SrCu2O2 (space group I4_1/amd) by HSE06 -> a 5.498 Å, lattice parameter c 9.792 Å; vs expt.: a = 5.48, c = 9.82 Å
gamma-cesium lead iodide by vdW-DF2 -> a 9.406 Å, b-axis lattice constant 12.837 Å, lattice parameter c 8.602 Å; vs expt.: a = 8.864, b = 12.484, c = 8.578 Å (295 K, diffraction, on the paper's own axes)